DFT results

Calculations on orthorhombic ordered W1.5Mo1.5Al [#25] with DFT (PBEsol) yield a volume of 15 Å³ per atom.
With DFT (PBEsol), we obtain for tetragonal NdFe2Si2 [#139] a theoretical band gap of 0.0 eV.
Calculations on trigonal BaSi2 [#164] (ε_biax = -1.5% in the (0001) plane) with HSEsol yield a volume of 24 Å³ per atom. In experiments on unstrained BaSi2 (P-3m1), the volume is 25.20 Å³/atom (diffraction).
With DFT (PBEsol), we obtain for Ba2CrSbO6 [Fm-3m] (remark: without LO-TO splitting) a highest zone-center phonon frequency of 730 cm⁻¹.
With MACE-MPA-0 (machine-learned potential), we obtain for trigonal TiAuB [#164] a shear modulus (Hill average) of 32.06 GPa, a Young's modulus (Hill average) of 84.73 GPa, an elastic constant C11 of 220.6 GPa, an elastic constant C12 of 71.76 GPa, an elastic constant C13 of 37.88 GPa and an elastic constant C33 of 78.61 GPa.
With r2SCAN meta-GGA, we obtain for Na2PbGeSe4 [Cm] a static dielectric constant of 25.
With DFT (PBEsol), we obtain for orthorhombic ordered Ba0.5Sr1.5CoPdN [#69] (+1% (010) biaxial strain, out-of-plane dimension fixed) (remark: without LO-TO splitting) a highest zone-center phonon frequency of 816 cm⁻¹.
Calculations on tetragonal BaCuAlSi2 [#119] (uniaxially strained by +0.8% along [001]) with DFT (PBEsol) yield a volume of 19 Å³ per atom.